Simulation summary

GGA-PBEsol predicts that TlCu4S3 (P4/mmm) has a V/N of 16.8 A^3/atom.
r²SCAN predicts that Y5Pd2 (C2/c, no. 15) has a V/N of 27.5 A^3/atom.
r2SCANh predicts that Sc4TaNb3(PO4)8(SO4)4 (P1) has a V/N of 14.5 A^3/atom.
r2SCAN+rVV10 gives A15 niobium-three-tin (Pm-3n, no. 223) a V/N of 18.5 A^3/atom. As measured, it has a volume of 18.42 Å³/atom (diffraction).
r²SCAN predicts that Fe2Co3Al (P-3m1, no. 164) has a V/N of 11.4 A^3/atom.
r2SCAN+rVV10 gives AgZn2AlTe4 (I-42m, no. 121) a V/N of 29.2 A^3/atom.
GGA-PBEsol predicts that LaFe2Ge2 (I4/mmm, no. 139) has a V/N of 16.7 A^3/atom.
r²SCAN predicts that BiSc6S4 (Cmcm, no. 63) has a V/N of 19.7 A^3/atom.
r²SCAN gives Sc3SbSe2 (C2/c) a V/N of 22.1 A^3/atom.
HSE predicts that SrAu2SnSe4 (I222, no. 23) has a V/N of 29.6 A^3/atom.
r²SCAN gives Ba3P2O6 (R-3m, no. 166) a V/N of 17.2 A^3/atom.
r2SCAN+rVV10 predicts that Cu3Ga (P6_3/mmc, no. 194) has a V/N of 12.0 A^3/atom.
r2SCAN+U predicts that CaCr2O4 (calcium chromite) (Fd-3m, no. 227) has a V/N of 11.7 A^3/atom. When CaCr2O4 (Pmmn) is measured, the volume is 11.79 Å³/atom (diffraction).
r²SCAN predicts that TiAu2 (I4/mmm, no. 139) (no spin) has a V/N of 16.8 A^3/atom. In experiments on TiAu2 (I4/mmm), the volume is 16.74 Å³/atom (diffraction).
r2SCAN+rVV10 predicts that Ba4SnSb4 (P4_2/nmc, no. 137) has a V/N of 41.1 A^3/atom.
r2SCAN+U gives Ba3Fe10SnO20 (C2/m, no. 12) a V/N of 14.2 A^3/atom.